{"compound": "La2SeSCl2", "space_group": "Pmn21", "method": "r2SCAN", "atomic volume [Å³ per atom]": 24.7}
{"compound": "Ag2ZnHfTe4", "space_group": "I-4", "method": "N12", "atomic volume [Å³ per atom]": 31.4}
{"compound": "Ti5MoSb2", "space_group": "P-4m2", "method": "PET-OMat-S (machine-learned potential)", "atomic volume [Å³ per atom]": 17.4}
{"compound": "ordered W0.75Mo0.25C", "space_group": "P-6m2", "method": "PET-OMat-S (machine-learned potential)", "atomic volume [Å³ per atom]": 10.5}
{"compound": "Sc3AgZn3Si2", "space_group": "P-62m", "method": "r2SCAN+SOC", "atomic volume [Å³ per atom]": 16.9}
{"compound": "NaSeO4", "space_group": "P-1", "method": "HSE06", "atomic volume [Å³ per atom]": 14.6}
{"compound": "indium monoxide (InO)", "space_group": "I4/mmm", "system": "at 2 GPa", "method": "WC", "atomic volume [Å³ per atom]": 17.7}
{"compound": "CaScCu2Ga2", "space_group": "P-3m1", "method": "LDA", "atomic volume [Å³ per atom]": 17.3}
{"compound": "ScGaAl2N4", "space_group": "R3m", "system": "+2.25% biaxial strain in the (0001) plane", "method": "PBEsol", "atomic volume [Å³ per atom]": 12.0}
{"compound": "CdCN2", "space_group": "R-3m", "method": "PBEsol", "remark": "doubtful: it relaxed to a cell whose proportions differ from the given one's by over 8%", "atomic volume [Å³ per atom]": 13.1, "measured": "volume 13.10 Å³/atom (diffraction)"}
{"compound": "CaMgGe", "space_group": "F-43m", "method": "PET-OMat-S (machine-learned potential)", "atomic volume [Å³ per atom]": 26.2}
{"compound": "TiTe4", "space_group": "P4/mcc", "method": "LAK", "atomic volume [Å³ per atom]": 31.9}
{"compound": "MgBeGe2As4", "space_group": "I-4", "method": "SevenNet-l3i5 (machine-learned potential)", "atomic volume [Å³ per atom]": 22.9}
{"compound": "ordered In0.75Ga0.25As0.75P0.25", "space_group": "Pmm2", "method": "PET-OMAD-S+D3(BJ) (machine-learned potential)", "atomic volume [Å³ per atom]": 25.2}
{"compound": "Cd3Pt4Cu", "space_group": "I4/mmm", "method": "BEEF-vdW", "atomic volume [Å³ per atom]": 17.1}
{"compound": "AuAgO2", "space_group": "Pmna", "method": "HSE06", "atomic volume [Å³ per atom]": 14.9}
{"compound": "CaCdCu4O6", "space_group": "Pmm2", "system": "-3% biaxial strain in the (100) plane", "method": "HSE06", "atomic volume [Å³ per atom]": 11.6}
{"compound": "ordered Cd0.75Hg0.25S0.25Te0.75", "space_group": "Pm", "system": "at 1.5 GPa", "method": "HSE06", "atomic volume [Å³ per atom]": 31.7}
{"compound": "Na2CaGeCl6", "space_group": "R3", "system": "-1.5% biaxial strain in the (0001) plane", "method": "vdW-DF-C09", "atomic volume [Å³ per atom]": 24.7}
{"compound": "HfCu3S4", "space_group": "P-43m", "method": "PBEsol", "atomic volume [Å³ per atom]": 20.3}
{"compound": "SiC", "space_group": "Cmmm", "system": "at 3 GPa", "method": "HSE06+D3(BJ)", "atomic volume [Å³ per atom]": 13.8, "measured": "SiC (R3m) at ambient pressure: volume 10.36 Å³/atom (diffraction)"}
{"compound": "Sn3Ge4C", "space_group": "P3m1", "system": "at 6 GPa", "method": "GFN1-xTB (tight binding)", "atomic volume [Å³ per atom]": 21.8}
{"compound": "Ga2AlAsSb2", "space_group": "P3m1", "system": "+0.75% uniaxial strain along [0001]", "method": "PET-OMat-S (machine-learned potential)", "atomic volume [Å³ per atom]": 28.2}
{"compound": "TeSe3O8", "space_group": "Ama2", "system": "-3% uniaxial strain along [010]", "method": "rVV10", "atomic volume [Å³ per atom]": 15.3}